| crystal | symmetry | system | theory | result | measured |
|---|---|---|---|---|---|
| monoclinic Ag$_2$Sn$_2$Te$_3$ | P2$_1$/c | - | r2SCAN+rVV10 | heat of formation -0.10 eV/atom | - |
| tetragonal LuBi$_2$O$_4$Cl | P4/mmm | - | BSE on r2SCAN | Cl K-edge XLD 0.08 Mb; BSE core-exciton binding energy of the first Cl K-edge peak -2.2 eV | - |
| tetragonal MoRu$_8$ | I4/mmm | (211)-oriented surface | DFT (r2SCAN) | vacuum work function 4.44 eV | - |
| tetragonal Ti$_2$WGe$_2$ | P4/mbm | - | DFT (r2SCAN) | heat of formation -0.51 eV/atom | - |
| monoclinic Sc$_3$IrSi$_3$ | C2/m | - | DFT (r2SCAN) | shear modulus G 81 GPa; Young's modulus (Y) 201 GPa | - |
| monoclinic Ti$_3$SnO$_8$ | P2/m | - | r2SCANh | optical permittivity ε$_{opt}$ 5.58; frequency of the lowest Γ-point optical mode -49 cm-1; highest zone-centre vibrational frequency including the LO shift 827 cm-1 | - |
| Sc2MgZn3 | P4/mmm | spin-orbit: if heavy | linear response in r2SCAN | electron-phonon coupling strength 0.32 | - |
| orthorhombic Zn$_2$AlO$_2$N | Cmc2$_1$ | - | r2SCAN+rVV10 | theoretical energy gap 2.28 eV | - |
| spinel manganese thiochromite | - | - | DFT (r2SCAN) | theoretical energy gap 1.47 eV | - |
| chalcopyrite silver indium sulfide | - | - | hybrid DFT (HSE06) | average volume per atom 24.8 A^3/atom | volume 24.16 Å³/atom (diffraction) |
| rhombohedral barium manganate(V) | R$\bar{3}$m | gap: own, wavelength: 589, thickness: 500 | r2SCAN+U with independent particles and r2SCAN+U's gap, at long wavelengths | static refractive index in the independent-particle approximation 2.15; Δn(ω→0) in the IPA 0.039 | - |
| cubic GeSi$_7$ | P$\bar{4}$3m | temperature: 600, bands: hse06, doping: 19 | Boltzmann transport at a constant relaxation time (r2SCAN's bands fitted to HSE06's, with spin-orbit coupling) | S (n$_e$ = 10¹⁹ cm⁻³, T = 600 K, constant τ) -337 uV/K; conductivity effective mass m*$_c$ for 10¹⁹ cm⁻³ n-type doping at 600 K 0.49 m_0; n-type complexity factor N$_v$*K* at 600 K and n = 10¹⁹ cm⁻³ 1.6; peak thermoelectric power factor (PF) for electrons at 600 K with a constant relaxation time of 10 fs 28.5 μW/(cm K²); n-type PF_max (best axis, 600 K, τ = 10 fs) 28.5 μW/(cm K²); n-type PF_best/PF_worst at 600 K and the optimal doping for the best axis 1.0 | - |